Computed values

When BaSrTe2 (R-3m) is calculated with GGA-PBEsol, the theoretical electronic band gap is 1.47 eV.
We ran r²SCAN+rVV10 on AgIn3La (I4mm) and found that its theoretical electronic band gap is 0.00 eV.
We ran DD-RSH-CAM on MgRb2Se4Si (I-42m) and found that its theoretical electronic band gap is 4.59 eV.
We ran HISS on Ti2O (Cmcm) and found that its theoretical electronic band gap is 0.00 eV.
We ran HSE03 on NiCu4 (I4/m) (-2.4% biaxial strain in the (001) plane) and found that its theoretical electronic band gap is 0.00 eV. As measured, unstrained Cu0.8Ni0.2 (alloy) has a band gap of 0 eV (metallic, no gap).
We ran HSE on LiLa2AuO2Se2 (P-4m2) and found that its theoretical electronic band gap is 2.17 eV.
We ran SOGGA11-X on magnesium metastannate (MgSnO3) (P21/m) and found that its theoretical electronic band gap is 5.26 eV. Measurements on MgSnO3 (phase not stated) find an optical gap of 3.38 eV (film, direct allowed, spray-deposited from 1:1 Mg:Sn solution, annealed at 500 C, Tauc plot).
When Au2SnTe3 (Cmc21) is calculated with HSE06+D3(BJ) (remark: doubtful: the cells may differ in a second way, such as a distortion that only some of them made, so their differences needn't come from the stated change), the theoretical electronic band gap is 0.00 eV.
We ran DFT-LDA on platinum ditelluride (PtTe2) (P-3m1) (uniaxially strained by +0.5% along [11-20]) and found that its theoretical electronic band gap is 0.00 eV. As measured, PtTe2 (1T monolayer, P-3m1) has a band gap of 0.51 eV (monolayer, film, scanning tunneling spectroscopy).
We ran GLLB-SC on Zn4OS3 (Pmn21) and found that its theoretical electronic band gap is 3.03 eV.
We ran r²SCAN+D3(BJ) on HfSSe (P3m1) (+2% biaxial strain parallel to (0001)) and found that its theoretical electronic band gap is 0.97 eV.
We ran HISS on Nb2Ru (Fmmm) and found that its theoretical electronic band gap is 0.00 eV.
We ran HSE12s on zinc-blende BeS (F-43m) (+2% uniaxial strain along [110]) and found that its theoretical electronic band gap is 3.98 eV. When unstrained BeS (F-43m) is measured, the band gap is 5.5 eV.
When L12 Rh3V is calculated with HISS, the theoretical electronic band gap is 0.00 eV.
When Cs2PdBr3Cl (Amm2) is calculated with EV93, the theoretical electronic band gap is 1.58 eV.
We ran sX-LDA on NbZr3 (Pmm2) (lattice fixed to that of HfZr3) and found that its theoretical electronic band gap is 0.00 eV.
We ran HSE on MnIr4 (I4/m) (remark: not the ground state) and found that its theoretical electronic band gap is 0.00 eV.
When BaFSe2Y (P4/mmm) (-1% biaxial strain parallel to (001)) is calculated with HSE, the theoretical electronic band gap is 2.37 eV.
When Sc2AlIn (Fm-3m) (on the lattice of Sc2ZnIn) is calculated with AM05, the theoretical electronic band gap is 0.00 eV.
We ran LDA (VWN) on Rb2Mg2H4ClF (I4/mmm) and found that its theoretical electronic band gap is 1.66 eV.
We ran OFR2 on Mg2Cd5Te7 (Imm2) and found that its theoretical electronic band gap is 1.41 eV.
When CaZnGe (F-43m) is calculated with r²SCAN, the theoretical electronic band gap is 0.00 eV.
We ran EV93 on Cd2HgSeTe2 (P3m1) and found that its theoretical electronic band gap is 0.41 eV.
We ran r²SCAN0 on ordered GeS0.5Te0.5 (Cm) (+0.5% biaxial strain parallel to (001)) and found that its theoretical electronic band gap is 1.45 eV.
When ordered Ga0.25Al0.75N (P3m1) is calculated with HSE, the theoretical electronic band gap is 4.73 eV. As measured, Ga0.25Al0.75N (alloy, wurtzite, P63mc) has a band gap of 5.25 eV (film, 300 K, deep-UV photoluminescence).
We ran HSE on CaMg2Te3 (Cmcm) and found that its theoretical electronic band gap is 2.17 eV.
When Sr2AgCuS4 (C2/m) is calculated with HSE, the theoretical electronic band gap is 0.88 eV.
We ran DFT-LDA on Ba2CaO6Se (Fm-3m) (lattice fixed to that of Ba2SrSeO6) and found that its theoretical electronic band gap is 1.85 eV.
When CaO6Sb2Sn (R3) (strained +1.5% in shear between [1-100] and [0001]) is calculated with r²SCAN, the theoretical electronic band gap is 3.78 eV.
We ran HSE on Bi2InOSc (P4/mmm) and found that its theoretical electronic band gap is 0.00 eV.
When sulfur trioxide (SO3) (Pnma) is calculated with HSE (remark: doubtful: it relaxed to a cell whose proportions differ from the given one's by over 8%), the theoretical electronic band gap is 2.51 eV.
When ordered In0.8Al0.2P (I-4) is calculated with PBEsol+D3, the theoretical electronic band gap is 1.01 eV. In experiments on In0.8Al0.2P (P63mc), the band gap is 1.8 eV (nanostructure, 300 K, broad cathodoluminescence peak assigned to the shell).